Formula & Space group & Case & Functional & Remark & Calculated band gap [eV] & experiment \\
\hline
rhombohedral BaCdSn₂O₆ & R32, no. 155 & - & LC-ωPBE & - & 7.96 & - \\
alpha-cristobalite silicon dioxide & P4₁2₁2, no. 92 & - & GW (G₀W₀@r2SCAN) & - & 8.98 & SiO2 (phase not stated): band gap 9.0 eV (indirect) \\
Cd3ZnS3Te & P3m1 & -1% uniaxial strain along [11-20] & r2SCAN & doubtful: the gap is so narrow that the bands may be crossed or inverted & 0.11 & - \\
orthorhombic Li₂HgGeS₂Se₂ & Fmm2, no. 42 & -1% (001) biaxial strain & r2SCAN & - & 1.56 & - \\
monoclinic TaNb₂Ni₂Al₇ & Cm, no. 8 & - & MS2 & - & 0.00 & - \\
orthorhombic BeCd₂SSe₂ & Imm2, no. 44 & - & LMBJ & - & 2.33 & - \\
tetragonal Ba₂ScSnO₆ & P4/mmm, no. 123 & ordered P4/mmm structure with 67% unlike-atom pairs & r2SCAN & - & 0.00 & - \\
monoclinic PdSn₃P₄ & Pc, no. 7 & - & HSE06 & - & 0.00 & - \\
B2NSb & R3m & - & r2SCAN & - & 0.00 & - \\
orthorhombic BaCu₂Se₂ & - & -1.5% (001) biaxial strain & r2SCAN & - & 0.99 & unstrained BaCu2Se2 (Pnma): band gap 1.63 eV (diffuse reflectance) \\
monoclinic KNaMnCl₆ & C2, no. 5 & uud state & PBEsol & - & 1.69 & - \\
orthorhombic ScSbTe₃ & Cmc2₁, no. 36 & - & GW (G₀W₀@HSE06) & - & 1.30 & - \\
rhombohedral MgSnSi₂O₆ & R3̄, no. 148 & - & r2SCANh & - & 3.50 & - \\
anti-CdI2-type CTa₂ & - & - & LAK & - & 0.00 & band gap 0 eV (a metal, no gap) \\
alpha-GeSe & Pnma & - & PBEsol & - & 0.77 & band gap 1.0 eV (single crystal, optical absorption) \\
trigonal ScAgSe₂ & P3̄m1, no. 164 & - & HSE06 & - & 1.58 & - \\
K2H4CoS2O10 & P-1 & - & HSE06 & - & 4.88 & - \\
rhombohedral HfSeCl₂ & R3m, no. 160 & - & HSE06 & - & 2.39 & - \\
C8H18N2O4 & C2/m & - & HSE06+D3(BJ) & - & 6.79 & - \\
rhombohedral ZnAl₂SnO₆ & R3, no. 146 & - & LDA & - & 2.73 & - \\
tetragonal FePt₃Mg₂ & P4/mmm, no. 123 & - & r2SCAN & - & 0.00 & - \\
C18H14O2S2 & P-1 & at 1 GPa & r2SCAN+D3(BJ) & - & 0.83 & - \\
rhombohedral ordered RhSbSe₀.₂₅S₀.₇₅ & R3, no. 146 & +1.5% (0001) biaxial strain & SCAN0 & - & 2.24 & - \\
triclinic ordered MgSi₀.₂₅Ge₀.₇₅P₀.₅As₁.₅ & P1, no. 1 & -1.5% uniaxial deformation along [001] & HSE06 & - & 1.98 & - \\
trigonal Zr₂HfSn₂Se₁₀ & P3m1, no. 156 & - & v2-sregTM & - & 0.57 & - \\
triclinic C₃Cl₆ & P1̄, no. 2 & - & rVV10 & - & 3.17 & - \\
C8H6N2O2S4 & P-1 & at 0.5 GPa & HSE06+D3 & - & 1.90 & - \\
NbPt2Co & P4/mmm & - & HSE06 & - & 0.00 & - \\
cubic gallium(II) selenide (GaSe) & Fm3̄m, no. 225 & - & MS-B86bl & - & 0.00 & GaSe (phase not stated): band gap 2.13 eV (0 K) \\
Mn3N2 & I4/mmm & -1% biaxial strain in the (001) plane & PBEsol+DMFT & not the ground state & 0.00 & - \\
monoclinic La₄Rh₄InPb & C2/m, no. 12 & in the unit cell of La₄Rh₄InGa & optPBE-vdW & - & 0.00 & - \\
monoclinic BaFeSeO₆ & C2, no. 5 & AFM ↑↓↑↓ & GW (G₀W₀@r2SCAN) & - & 2.17 & - \\